DFT results

LAK predicts that rhombohedral perovskite CsGeI3 (at the r2SCAN+rVV10 geometry) has a calculated band gap of 0.83 eV. Experiment gives CsGeI3 (R3m) a band gap of 1.63 eV.
DFT (r2SCAN) gives half-Heusler SnPtHf a calculated band gap of 1.04 eV.
G0W0 from HSE06 predicts that InSmBa2Se5 [Cmc21, No. 36] (at the r2SCAN+rVV10 geometry) (remark: 4f levels left out) has a calculated band gap of 2.60 eV.
B3LYP predicts that alunite (KAl3S2O14H6) has a calculated band gap of 7.81 eV.
DFT (r2SCAN) gives spinel Cr2CdSe4 [Fd-3m, No. 227] a calculated band gap of 0.88 eV. In the lab, it shows an optical gap of 1.32 eV (spinel, 298 K, optical absorption edge).
G0W0 from HSE06 with spin-orbit coupling gives B1 MnO (r2SCAN+U relaxed structure) a calculated band gap of 3.67 eV. When it is measured, the band gap is 3.6 eV (298 K).
B3LYP gives ordoñezite (ZnSb2O6) a calculated band gap of 2.74 eV. Experimentally, it has a band gap of 3.35 eV (powder, UV-vis diffuse reflectance).
r2SCANh predicts that erlichmanite (OsS2) (geometry optimized with r2SCAN) has a calculated band gap of 0.69 eV. Experimentally, it has an optical gap of 2.0 eV (298 K).
HSE06+D3 predicts that K3Ta2AsS11 [Cc] has a calculated band gap of 2.74 eV. Measurements on it find an optical gap of 2.21 eV (powder, electronic absorption spectroscopy).
G0W0 from PBE gives InNaO2 [R-3m, No. 166] (geometry optimized with r2SCAN) a calculated band gap of 3.86 eV. In the lab, it shows a band gap of 3.85 eV (powder, diffuse reflectance).
G0W0 from r2SCAN predicts that trigonal Cs3Sb2Cl9 [P321, No. 150] (at the r2SCAN+rVV10 geometry) has a calculated band gap of 3.89 eV. In experiments on Cs3Sb2Cl9 (P321), the optical gap is 2.86 eV (single crystal, 295 K, UV-vis absorption edge).
B3LYP predicts that zinc-blende CdTe [F-43m] (on the r2SCAN+rVV10 structure) has a calculated band gap of 1.75 eV. Experimentally, it has a band gap of 1.43 eV (zincblende, 298 K).
r2SCAN+D4 gives BiTeI [P3m1, No. 156] a calculated band gap of 1.51 eV. As measured, it has a band gap of 0.36 eV (trigonal polar layered, optical spectroscopy).
HSE06+D3 gives Zn2Te3O8 [C2/c] a calculated band gap of 4.79 eV. Measurements on Zn2Te3O8 (C2/c) find a band gap of 3.75 eV (single crystal, optical absorption).
HISS predicts that EuLiPSe4 [Ama2, No. 40] (at the r2SCAN+rVV10 geometry) has a calculated band gap of 1.94 eV. In experiments on it, the optical gap is 2.0 eV (at an unstated temperature).
HSE06 with spin-orbit coupling predicts that In2SrO4 [Pnma, No. 62] (geometry optimized with r2SCAN) has a calculated band gap of 3.46 eV. In experiments on In2SrO4 (Pnma), the band gap is 3.6 eV (tunnel structure).